- Li6SnGeSb6Te14 in R3, temperature: 600, bands: hse06, carriers: electrons, doping: 19: r²SCAN's bands fitted to HSE06's (with spin-orbit coupling) band-gap energy of the bands employed, from HSE06 with spin-orbit coupling (SOC) 0.79 eV
- ZnGaAl in P3m1: phonons alone in r²SCAN, at 300 K r2SCAN electron mean free path at room temperature 10.3 nm
- NaReO4 in P-1: r²SCANh theoretical min. direct gap 5.82 eV, crystallographic density Dx 4.30 g cm⁻³, decomposition energy (negative if stable) 12 meV per atom [lab value: NaReO4 (I41/a): density 5.24 g/cm³]
- Ac2O2Te5 in Cmcm: DFT (r2SCAN) ΔR between polarizations at 633 nm 78 points
- KNaRuOsO6 in R-3: hybrid DFT (HSE06) theoretical min. direct gap 1.45 eV
- Y8AuP3S4 in R-3m: DFT (r2SCAN) Ep,mid/Ep,max of the three principal plasma energies 0.88, flat-surface absorptance averaged over the solar spectrum 56 %, visible light transmission (VLT) at 10 nm film thickness 60 %, plasmonic quality factor −ε1/ε2 at 633 nm 0.00, reflectance at 633 nm 27 %, ΔR between polarizations at 633 nm 2 points
- MgTlAs in P4/nmm: hybrid DFT (HSE06) theoretical Eg 0.3 eV
- AlTi3Nb2N3 in P4/mmm: DFT (r2SCAN) bulk elastic modulus 209 GPa
- Fe3RhO6 in R3: r²SCAN+U E_f -1.5 eV per atom
- ZnAlSbTe in Pmn2_1: DFT (r2SCAN) crystallographic density Dx 4.89 g cm⁻³, decomposition energy (negative if stable) 9 meV per atom, cohesive energy per atom 2.88 eV per atom
- Li2BeTe2 in I-42d, (112) surface: DFT (r2SCAN) γ_surf 0.3 J/m^2
- ordered MoTe1.25Se0.75 in Cm: hybrid DFT (HSE06) theoretical min. direct gap 1.55 eV, theoretical fundamental gap including spin–orbit effects 1.28 eV
- LiLuSi in F-43m, temperature: 300: Boltzmann equation in PET-MAD, on a structure that the potential relaxed and DFT didn't mean lattice thermal conductivity κL at room temperature (BTE, machine learning potential) 9.41 W/(m K), phonon thermal conductivity in the direction of highest conductivity at room temperature from Boltzmann transport calculations with an ML potential 9.41 W/(m K), min. principal κL (300 K, BTE, MLIP) 9.41 W/(m K), κL,max/κL,min at room temperature (MLIP, BTE) 1.00, MLIP-BTE average κ_lat at room temperature with no isotope scattering 9.45 W/(m K), mean ratio of phonon linewidth to phonon frequency at room temperature from the Boltzmann equation with MLIP force constants 1.42 %
- Rb2InAlSn4 in P2_1, temperature: 300: DFT (r2SCAN) phonon thermal conductivity along the c axis at room temperature from r2SCAN Boltzmann transport calculations 0.96 W/(m K)
- TmAuTe2 in C2/m: r²SCAN+rVV10 atomic volume 29 Å^3/atom
- Ba2ZnN2 in I4/mmm: r²SCAN's bands fitted to HSE06's (with spin-orbit coupling) band-gap energy of the bands employed, from HSE06 with spin-orbit coupling (SOC) 1.21 eV
- B-type Tm2O3: DFT (r2SCAN) κph,a (300 K, r2SCAN BTE) 4.42 W/(m K), lattice thermal cond. κ_latt ∥ b (T = 300 K, r2SCAN, Boltzmann eq.) 5.93 W/(m K), phonon thermal conductivity along the c axis at room temperature from r2SCAN Boltzmann transport calculations 4.36 W/(m K), phonon mean-free-path at a normalised accumulated thermal conductivity of 0.5 at room temperature (Peierls–Boltzmann equation, r²SCAN) 33.9 nm, isotope-pure κph at room temperature, averaged over directions (BTE, r2SCAN) 4.91 W/(m K), four-phonon contribution to the total scattering rate of heat-carrying phonons at room temperature (BTE, r2SCAN) 10.5 % [lab value: Tm2O3 (Ia-3): thermal conductivity 9.64 W/(m K) (300 K)]
- Mg4VO5 in R-3m, temperature: 300: Boltzmann equation in r²SCAN+U (remark: without scattering by spins) r2SCAN+U direction-averaged lattice thermal conductivity κL at room temperature 26.9 W/(m K), r2SCAN+U BTE phonon thermal conductivity κph in the direction of poorest heat conduction at room temperature 18.82 W/(m K), κ_lat anisotropy ratio (max/min) at room temperature from BTE calculations using r2SCAN with a Hubbard U correction 1.64
- Bi2Ge3Te6 in R-3m, (0001) surface: r²SCAN+rVV10 ionisation energy 5.0 eV
- K2BaNi3O6 in P-1: r²SCAN+U G 26 GPa, E 68 GPa
- TiVRe2 in Fm-3m: DFT-PBEsol electrical resistivity at 300 K 6 μΩ-cm
- Tl6Ti2O7 in C2/m: r²SCAN+rVV10 G 12 GPa, E 31 GPa
- LaPtRh2O6 in Cmmm: DFT (r2SCAN) (remark: the magnetic order is undecided) maximum atomic magnetic moment μ_max 0.10 μ_B, magnetization 0.05 T, absolute spin polarisation at the Fermi level 40 %, E(lowest non-FM order) − E(FM) 2.3 meV per magnetic atom
- TaSi2 in P6_222: a learned potential, quasi-harmonic to first order, on a structure that the potential relaxed and DFT didn't thermal expansion coefficient along the c axis at room temperature from a machine-learned potential 6.8 ppm/°C [lab value: linear thermal expansion coefficient 8.8 10⁻⁶/K (along c, 293 to 1273 K)]
- LiZnVO4 in R-3, temperature: 300: Boltzmann equation in PET-MAD, on a structure that the potential relaxed and DFT didn't proportion of lattice thermal conductivity due to interband phonon tunnelling at room temperature (Boltzmann transport, machine-learned interatomic potential) 8.09 %, proportion of heat-carrying phonon scattering due to 4-phonon interactions at room temperature (Peierls-Boltzmann equation, machine-learning force field) 13.9 %, phonon mean free path at 50% cumulative lattice thermal conductivity at room temperature (BTE, machine-learning potential) 48.9 nm, lattice thermal conductivity along the a axis at room temperature from the Boltzmann transport equation with a machine learning interatomic potential 3.78 W/(m K), κL along b at room temperature (BTE, MLIP) 3.78 W/(m K), c-axis phonon thermal conductivity κph at room temperature (Boltzmann transport equation, MLFF) 4.43 W/(m K)
- CaHf3S6 in C2/m, wavelength: 633, thickness: 10: DFT-PBEsol a* value -11, b* value -13, C* value in CIELAB colour space 17, flat-surface absorptance averaged over the solar spectrum 61 %, visible light transmission (VLT) at 10 nm film thickness 67 %, width of the photon-energy interval showing hyperbolic behaviour 0.89 eV
- In5Ta5O4(CN2)F20 in Pm, without spin polarization: hybrid DFT (HSE06) theoretical Eg 4.2 eV
- AuCu3-type YIn3 in Pm-3m: DFT (r2SCAN) G 28 GPa, E 72 GPa
- Ba4Ir3O10 in Cmce: DFT (r2SCAN) crystallographic density Dx 8.41 g cm⁻³, decomposition energy (negative if stable) -7 meV per atom, cohesive energy per atom 5.38 eV per atom, DOS(EF) 0.07 per eV per atom
- RbIr2B2 in I4/mmm: DFT (r2SCAN) crystallographic density Dx 8.44 g cm⁻³, decomposition energy (negative if stable) -61 meV per atom, cohesive energy per atom 5.79 eV per atom, DOS(EF) 0.23 per eV per atom
- TmHO in P-43m: DFT (r2SCAN) crystallographic density Dx 8.49 g cm⁻³, decomposition energy (negative if stable) 48 meV per atom
- V3S5 in C2/m: DFT (r2SCAN) atomic volume 21 Å^3/atom